[vdW-DF2] orthorhombic InCu3BaS4 in Ama2, orthorhombic: calculated band gap = 0.8 eV [experiment: band gap = 2.02 eV (UV-vis diffuse reflectance)]
[LDA] Hf2ZrVN4 in Pmmm, at 6 GPa: average DOS within approximately ±0.2 eV of the Fermi level = 0.504 states/eV per atom, largest atomic spin magnetic moment = 0.000 μ_B
[r2SCAN+D3(BJ)] orthorhombic C4H3IN2 in Pnma, orthorhombic: directionally averaged hole effective mass (harmonic mean) = 1.874 m_0
[HSE06] YPd2Sn2 in I4/mmm: average DOS within approximately ±0.2 eV of the Fermi level = 0.396 states/eV per atom
[optB88-vdW] Ti2NiSi2 in P4/mbm, on the lattice of Ti2IrSi2: average DOS within approximately ±0.2 eV of the Fermi level = 0.629 states/eV per atom
[PBEsol] Mg2HfAu2Ga2 in R-3m: ΔHf = -0.5 eV/atom
[LDA] trigonal Pb2SrAs2 in P-3m1, trigonal: volume per atom = 29 A^3/atom
[r2SCAN] trigonal Zn3Ti9CN2 in P-3m1, trigonal: a-axis lattice constant = 5.811 Å, lattice parameter c = 7.105 Å, mass per unit volume = 5.330 g/cm3, mean distance to the closest neighbouring atom = 2.221 Å
[PBEsol] rhombohedral TiInTlKCl6 in R3, rhombohedral: average DOS within approximately ±0.2 eV of the Fermi level = 0.719 states/eV per atom, spin polarisation in the vicinity of the Fermi level = 100 %, largest atomic spin magnetic moment = 0.827 μ_B
[rev-vdW-DF2] trigonal RhNiTlCl6 in P-31m, trigonal: largest atomic spin magnetic moment = 1.391 μ_B
[r2SCAN] tetragonal Zn3Ta in I4/mmm, tetragonal: bulk modulus K = 138 GPa
[MACE-MPA-0+D3(BJ) (machine-learned potential)] rhombohedral COS in R3m, rhombohedral, at 6 GPa: volume per atom = 17 A^3/atom
[r2SCAN+rVV10] ReCl6 in P-31m, -1% biaxial strain in the (0001) plane: εzz (z normal to the (0001) plane) = 0.277 %
[PBEsol] trigonal Zn2MgO3 in P3m1, trigonal, -1.2% uniaxial strain along [11-20] (remark: without LO-TO splitting): top zone-centre optical mode = 612 cm⁻¹
[GFN1-xTB (tight binding)] body-centered cubic Sn: energy difference ΔE relative to the diamond-type (A4) structure = -1118 meV per atom
[PBEsol] tetragonal PtIrFe6Ti8 in I4/mmm, tetragonal, -1% biaxial strain in the (110) plane: volume per atom = 13 A^3/atom